compound & space group & case & theory & remark & volume [Å³ per atom] & experimental value \\
\hline
monoclinic MoRu2Ge2Si4 & Cm & - & DFT-PBE & - & 14.5 & - \\
trigonal AlInBN3 & P3m1 & - & DFT-r2SCAN & - & 10.5 & - \\
ScBiMn2O6 & R3 & +2.4% uniaxial strain along [0001] & MACE-MPA-0 (machine-learned potential) & - & 12.4 & - \\
rhombohedral ScLa5O9 & R3 & - & MACE-MPA-0 (machine-learned potential) & - & 16.2 & - \\
tetragonal NbHfC2 & P4/mmm & +1.5% biaxial strain in the (001) plane & DFT-PBEsol & - & 11.9 & - \\
Ti4C3N & R-3m & +2.4% biaxial strain in the (0001) plane & GFN1-xTB (tight binding) & - & 9.9 & - \\
tetragonal V4Co4Ge7 & I4/mmm & - & DFT-PBE & - & 13.4 & - \\
monoclinic GeSi6C & Pm & +1.6% uniaxial strain along [010] & GFN1-xTB (tight binding) & - & 19.4 & - \\
rhombohedral Ag2AlBZrO6 & R3m & - & DFT-PBEsol & - & 12.6 & - \\
double perovskite OsCdBa2O6 & - & at 3 GPa & MACE-MPA-0 (machine-learned potential) & - & 14.8 & - \\
rhombohedral HfMgAs2 & R-3m & - & PET-OMAD-S (machine-learned potential) & - & 20.1 & - \\
orthorhombic CuMg2O3 & Immm & - & DFT-PBE & - & 10.6 & - \\
K3Sb & P63/mmc & - & DFT-r2SCAN & - & 43.0 & volume 42.02 Å³/atom (diffraction) \\
rhombohedral GaScN2 & R-3m & +0.75% uniaxial strain along [0001] & DFT-PBE & - & 10.7 & - \\
rhombohedral Pt4SiGe3 & R3 & - & DFT-PBE & - & 16.3 & - \\
cubic trizirconium tetranitride & I-43d & - & DFT-PBEsol & - & 15.4 & - \\
hexagonal NbCrS4 & P-6m2 & at 8 GPa & rVV10 & doubtful & 16.4 & - \\
tetragonal InMnNi2 & P4/mmm & - & DFT-PBE & - & 14.0 & InMnNi2 (Fm-3m): volume 13.96 Å³/atom (diffraction) \\
InGaSb2 & P3m1 & - & DFT (LDA) & - & 30.8 & - \\
monoclinic Cr2Cd3Si4O14 & C2 & - & PBE+U & - & 11.9 & - \\
hexagonal ZnNiAg & P-62m & - & SevenNet-0 (machine-learned potential) & - & 14.5 & - \\
trigonal GeSn4C & P3m1 & - & DFT-r2SCAN & - & 27.3 & - \\
triclinic InAlSc8N10 & P-1 & - & MACE-MPA-0 (machine-learned potential) & - & 11.3 & - \\
monoclinic MnMgSeTe & Pm & -1% uniaxial strain along [001] & DFT-PBEsol & - & 21.8 & - \\